Computed values

YAl2N3 (space group Cmc21), (110) surface, 15.0 Å film by HSE06@PBE -> ionization potential (IP) 4.57 eV
Sc2SeTe2(11-20) surface (space group P-6m2), 4.4 Å film by PBE -> ionization potential (IP) 4.99 eV
HfZrO4 (space group Pc), (010) surface, 10.1 Å film by PBE -> ionization potential (IP) 7.03 eV
zinc blende InSb(110) surface (space group F-43m), 11.5 Å film by HSE06 -> ionization potential (IP) 4.90 eV [experiment: ionisation energy 4.77 eV (single crystal, (110) face, 300 K, p-type, 5e14 cm-3, photoelectric emission)]
Sn2PtS3Se3, free-standing 2D crystal by PBEsol (remark: doubtful) -> ionization potential (IP) 5.70 eV
Ge3Si2C (space group Imm2), (100) surface, 9.1 Å film by revPBE -> ionization potential (IP) 4.67 eV
Ni2O3 (space group R-3c), (0001) surface, 8.8 Å film by PBE -> ionization potential (IP) 5.23 eV
tetragonal BaO2(001) surface, 13.5 Å film by r²SCAN -> ionization potential (IP) 4.65 eV
CsI3 (cesium iodide) (space group Pnma), (001) surface plane, 10.5 Å film by r²SCAN -> ionization potential (IP) 6.17 eV
ordered MoSe1.25S0.75 (space group Cm), free-standing 2D crystal, 1 layer by PBE+D3(BJ) (remark: doubtful) -> ionization potential (IP) 5.39 eV
Mg2H2O3 (space group P-3m1), sheet, 1 layer by LDA -> ionization potential (IP) 3.86 eV
ScSbSe2Te (space group R3m), free-standing 2D crystal, 2 layers by vdW-DF-cx (remark: doubtful) -> ionization potential (IP) 4.27 eV
alpha-GeSe, free-standing 2D crystal, 2 layers by rev-vdW-DF2 -> ionization potential (IP) 4.76 eV [experiment: GeSe (orthorhombic layered, Pnma): ionisation energy 5.48 eV (XPS)]
wurtzite AlN (space group P63mc), (10-10) surface, 5.4 Å film by HSE06@PBE -> ionization potential (IP) 6.56 eV [experiment: AlN (P63mc): ionisation energy 9.5 eV (air-exposed epitaxial film, unchanged after sputter and anneal, synchrotron ARUPS)]
AuHO2 (space group Pmn2_1), free-standing 2D crystal, 5 layers by rVV10 (remark: doubtful) -> ionization potential (IP) 6.42 eV
WMoSe3Te (space group P2/m), free-standing 2D crystal, 2 layers by LDA -> ionization potential (IP) 5.47 eV
cubic Cs3AlF6 (space group Fm-3m), (110) surface, 6.5 Å film by PBEsol -> ionization potential (IP) 6.29 eV
TiPtSi (titanium platinum silicide) (space group F-43m), (110) surface plane, 10.4 Å film by rev-vdW-DF2 -> ionization potential (IP) 4.36 eV
KO3Br(11-20) surface (space group R3m), 14.8 Å film by PBEsol+D3 -> ionization potential (IP) 6.38 eV
AgLiCl2 (space group R-3m), (10-10) surface, 7.5 Å film by PBEsol -> ionization potential (IP) 6.38 eV
InGaNAs(11-20) surface (space group R3m), 7.1 Å film by RPBE -> ionization potential (IP) 4.40 eV
rock-salt NaF (space group Fm-3m), (001) surface, 6.8 Å film by HSE06@PBE -> ionization potential (IP) 8.63 eV
ilmenite-type MgSnO3(11-20) surface (space group R-3), 10.7 Å film by HSE06 -> ionization potential (IP) 7.83 eV
RbO (rubidium oxide) (space group Immm), (100) surface plane, 4.2 Å film by r²SCAN -> ionization potential (IP) 1.98 eV
wurtzite ZnSe(10-10) surface, 10.3 Å film by HSE06@PBE -> ionization potential (IP) 6.32 eV [experiment: ZnSe (F-43m): ionisation energy 6.82 eV (vacuum-cleaved surface)]
4H-SnS2 (space group P6_3mc), free-standing 2D crystal, 2 layers by HSE06@PBE -> ionization potential (IP) 7.27 eV [experiment: SnS2 (P-3m1): ionisation energy 6.44 eV (single crystal, 300 K, slight surface contamination, possible band bending, XPS)]
AlBN2(010) surface (space group Cm), 5.4 Å film by PBE -> ionization potential (IP) 5.08 eV
In3Al2GaP3As3(010) surface (space group Cm), 12.3 Å film by PBEsol -> ionization potential (IP) 5.22 eV
WSSe (space group R3m), free-standing 2D crystal, 2 layers by HSE06@PBE (remark: doubtful) -> ionization potential (IP) 5.82 eV
InGa2PSb2 (space group P3m1), (11-20) surface, 8.7 Å film by PBE -> ionization potential (IP) 4.78 eV
MoS2 (molybdenum sulfide), free-standing 2D crystal by r²SCAN -> ionization potential (IP) 6.12 eV
In3P2Sb(100) surface (space group I-4m2), 6.6 Å film by PBE -> ionization potential (IP) 4.69 eV